DFT results

SnO2 in P3221 / DFT-r2SCAN / volume: 16.6 Å³/atom; vs lab value: SnO2 (P42/mnm): volume = 11.91 Å³/atom (diffraction)
HfSi₅C₆ in #156 / DFT-PBE / formation energy: -0.17 eV/atom
TiMoB3 in Cmcm / DFT-PBEsol / density of states within about 0.2 eV of the Fermi level: 0.399 states/eV per atom
L12 Au₃Ni, at a pressure of 8 GPa / DFT-PBEsol (remark: doubtful) / density of states within about 0.2 eV of the Fermi level: 0.562 states/eV per atom
GaBP2 in P-4m2 / DFT-PBE / formation energy: -0.19 eV/atom
lithium zinc nitride in #215 / DFT-PBE / formation energy: -0.21 eV/atom; vs lab value: LiZnN (F-43m): formation enthalpy = -137 kJ/mol (powder, high-temperature oxide melt drop solution calorimetry)
Ba₂TiSnO₆ in #123 / AM05 / volume: 13.3 Å³/atom
Ba₃Si₆N₂O₁₂ in #147, uniaxial [1-100] strain of +2% / DFT-r2SCAN / volume: 13.9 Å³/atom
Cs₂CdPbCl₆ in #225 / DFT-PBEsol / calculated band gap: 2.34 eV
Bi3Te2Se in P3m1, -1.6% biaxial strain in the (0001) plane / PBE+D3(BJ) / energy relative to the unstrained cell: 3.566 meV/atom / mean in-plane stress, positive in tension: -1.125 GPa
InAl₂P₃ in #156 / GW (G₀W₀@PBE) / calculated smallest direct gap: 2.844 eV
Li₉Ge₄ in #194, uniaxial [0001] strain of -2.4% / PET-MAD-S 1.6 (machine-learned potential) / energy relative to the unstrained cell: 3.380 meV/atom / uniaxial stress, positive in tension: -2.993 GPa
VWO₄ in #119 / DFT-r2SCAN (remark: doubtful) / density: 8.017 g/cm³
Sn₃Se₄S₂, two-dimensional crystal / DFT-r2SCAN / ionization energy: 6.49 eV
NaLaZr₂O₆ in #123, at a pressure of 12 GPa / PBE0 / calculated band gap: 5.54 eV
Cd₃Br₄Cl₂ in #2 / r2SCAN+D3(BJ) / longest distance from Br to its first shell of neighbours: 2.787 Å
HgSiCSe, two-dimensional crystal / DFT-PBE / lowest optical phonon at the zone centre (negative if imaginary): 46.72 cm⁻¹
Co₃Ni₂Si₁₀ in #166, uniaxial [1-100] strain of -3% / DFT-r2SCAN / density of states within about 0.4 eV of the Fermi level: 0.209 states/eV per atom / energy relative to the unstrained cell: 8.302 meV/atom / uniaxial stress, positive in tension: -7.191 GPa
Mg₂PdZn in #123, uniaxial [110] strain of -3% / DFT-r2SCAN (remark: doubtful) / mean Fermi velocity: 9.225 10⁵ m/s
In₃GaAs₄ in #38, at a pressure of 8 GPa / PBEsol0 / calculated band gap: 1.46 eV; vs lab value: In3GaAs4 (alloy, F-43m) at ambient pressure: band gap = 0.57 eV (13 K, photoluminescence)
Ta₃Nb₂C₅ in #12, uniaxial [010] strain of +1% / DFT (LDA) / volume: 10.9 Å³/atom
PtIrSi in F-43m / DFT-PBEsol (remark: without LO-TO splitting) / highest zone-center phonon frequency: 369 cm-1
KCrAs2O7 in C2, -3% biaxial strain in the (001) plane / DFT-PBEsol / lattice constant b: 8.129 Å
In₃AlP₃As in #156, +1.5% strain along [0001], no Poisson relaxation / DFT-r2SCAN / mean distance to the nearest neighbour: 2.510 Å / shortest distance from In to its first shell of neighbours: 2.550 Å / longest distance from In to its first shell of neighbours: 2.657 Å
sphalerite zinc telluride / B3LYP / calculated smallest direct gap: 2.189 eV; vs lab value: band gap = 2.25 eV (zinc blende)
barium iron tantalate in #123, (001) biaxial strain, ε = +3% / rSCAN (remark: not the ground state) / net magnetic moment: 0.48 μB/atom
Ni4SiGe3 in Pm, -0.8% biaxial strain in the (100) plane / MACE-MPA-0 (machine-learned potential) / energy relative to the unstrained cell: 0.819 meV/atom / mean in-plane stress, positive in tension: -1.241 GPa
GeSi3O8 in Immm, +2.25% biaxial strain in the (001) plane, other dimensions held / DFT-PBE / energy relative to the unstrained cell: 19.19 meV/atom / mean in-plane stress, positive in tension: 15.21 GPa
ReB4 in Immm, +1.5% biaxial strain in the (010) plane / MACE-MPA-0 (machine-learned potential) / volume: 8.6 Å³/atom
high quartz (silicon dioxide), uniaxial [1-100] strain of +1.2% / DFT-PBE / mean transverse strain: -0.391 %
tetralithium orthosilicate in #63 / vdW-DF-cx / hole mass (harmonic mean over directions): 2.622 m_e
Al₄TeSe₂S in #156, +1.6% strain along [1-100], no Poisson relaxation / PBE+D3(BJ) / mean electron effective mass: 0.45 m_e